DFT results

With r2SCAN+rVV10, we obtain for an isolated sheet of NbWS₄ [Cm] (3L) an electron work function of 6.1 eV. With HSE, we obtain for an isolated sheet of HfSnS₂Se₂ (remark: doubtful: the step to a band edge, which was taken from another method's bands, may not hold here) an electron work function of 6.2 eV. With DFT-LDA, we obtain for a slab model of the (101̄0) surface of nickel arsenide (ca. 9 Å thick) an electron work function of 5.1 eV. Measurements on the (111) surface of LaB6 (Pm-3m) find a work function of 2.8 eV (single crystal, (111) face, 300 K, field-emission retarding potential). Calculations on the (111) lanthanum hexaboride surface [Pm3̄m] (film thickness 7.2 Å) with GGA-PBEsol yield an electron work function of 4.5 eV. With DFT-LDA, we obtain for the (110) full-Heusler MnCo₂Si surface (film thickness 7.8 Å) an electron work function of 5.1 eV. Calculations on the (001) lacunar spinel GaTa₄Se₈ surface (film thickness 5.2 Å) with GGA-PBE yield an electron work function of 4.7 eV. Calculations on the (100) surface of AlPb [C2/m] (21.1 Å film) with BLYP yield an electron work function of 3.3 eV. Calculations on the (001) RuCu₂ surface [I4/mmm] (film thickness 11.6 Å) with GGA-PBEsol yield an electron work function of 4.8 eV. With optB86b-vdW, we obtain for the (001) B1 yttrium monoselenide surface (film thickness 11.4 Å) an electron work function of 3.0 eV. Calculations on the (010) Ti₅CN₄ surface [Immm] (film thickness 8.5 Å) with GGA-PBE yield an electron work function of 3.1 eV. With r²SCAN, we obtain for the (0001) ordered W₀.₂₅Mo₀.₇₅ surface [R3̄m] (film thickness 3.7 Å) an electron work function of 4.1 eV. Experiment gives TaSe2 (P63/mmc) a work function of 5.5 eV (film, 4 layers, in-situ ultraviolet photoemission). With r2SCAN+rVV10, we obtain for an isolated sheet of tantalum diselenide [P6₃/mmc] (3L) an electron work function of 5.6 eV. With r²SCAN, we obtain for a Br-for-Te substitution (Br_Te) in a sheet of ordered Sc₂S₀.₅Se₁.₅Te (substituted fraction x = 1/4) (remark: doubtful) an electron work function of 5.3 eV. In experiments on Ti2O3 (R-3c), the work function is 3.9 eV (single crystal, (10-12) face, UHV cleaved). With revPBE, we obtain for a (0001) slab of tistarite (titanium(III) oxide) (film thickness 9.3 Å) an electron work function of 2.9 eV. Calculations on the (11-20) surface of IrAl3 [P63/mmc] (8.6 Å film) with GGA-PBEsol yield an electron work function of 4.6 eV. With GGA-PBEsol, we obtain for the (101̄0) AuCuSn₂ surface [P3̄m1] (film thickness 14.7 Å) an electron work function of 4.3 eV.